| crystal | space group | system | theory | remark | result | measured |
|---|---|---|---|---|---|---|
| eta-AuSn4 | Ccce | - | GGA-PBEsol | - | lattice constant a 6.549 Å; lattice constant b 11.73 Å; lattice constant c 6.441 Å; density 9.020 g/cm³; mean distance to the nearest neighbour 2.855 Å; shortest distance between two atoms 2.855 Å | a = 6.547, b = 11.757, c = 6.496 Å (X-ray diffraction, on the paper's own axes); AuSn4 (η, PtSn4 type, Aea2): density 9.2 g/cm³ |
| MnFe2Ni3 | P2/m | - | MEAM (force field) | without LO-TO splitting | top optical phonon 274 cm⁻¹ | - |
| zinc-blende GaN | F-43m | (110) surface, 11.3 Å film | PET-OMat-S (machine-learned potential) | - | surface energy 1.74 J/m² | - |
| zinc-blende HgTe | - | (110) surface plane, 9.4 Å film | optB88-vdW | doubtful: it includes the strain energy of another functional's geometry | surface energy 0.28 J/m² | - |
| FeB-type YNi | Pnma | (010) surface, 8.1 Å film | GGA-PBE | - | work function 3.35 eV | - |
| Ga2Al3As5 | Cm | - | r²SCAN | - | shortest distance between two atoms 2.453 Å | - |
| Ca3AsCl3 | Pm-3m | S_Cl, 1 in 12 | SCAN | - | calculated widest gap near the Fermi level 2.337 eV; calculated gap between filled and empty levels 0.000 eV | - |
| SnSSe | P21/m | neutral V_Se, under +1.6% of biaxial strain in the (100) plane ({0001} on the underlying hexagonal axes), 24-atom cell | PBE+D3(BJ) | - | mean outward shift of the defect site's first shell of neighbours 0.120 Å; largest shift of a host atom 0.436 Å | - |
| MoSeS | C2/m | atomically thin sheet, 2 layers | optB86b-vdW | - | hole mass (harmonic mean over directions) 1.215 m_e | - |
| CoTi | Pm-3m | (110) surface plane, 4.2 Å film | GGA-PBEsol | doubtful | mean distance to the nearest neighbour 2.359 Å; distance between the film's outermost nuclei 2.137 Å; shortest distance between two atoms 2.359 Å | - |
| ordered Hf0.5Zr0.5O2 | Pmmn | (100) surface plane, 7.1 Å film | LDA | - | surface energy 1.41 J/m² | - |
| CrTaO4 | Cmmm | neutral Ta_Cr, under -3% of biaxial strain in the (001) plane ({001} on the underlying tetragonal axes), 24-atom cell | HSE03 | doubtful: the moment doesn't fit the electron count, so bands are partly filled on this k-mesh | calculated widest gap near the Fermi level 1.866 eV; calculated gap between filled and empty levels 0.000 eV; net spin moment of the cell 9.999 μB; largest spin moment on one atom 3.017 μB | undoped CrTaO4 (alloy, P42/mnm): band gap 2.82 eV (UV-vis diffuse reflectance) |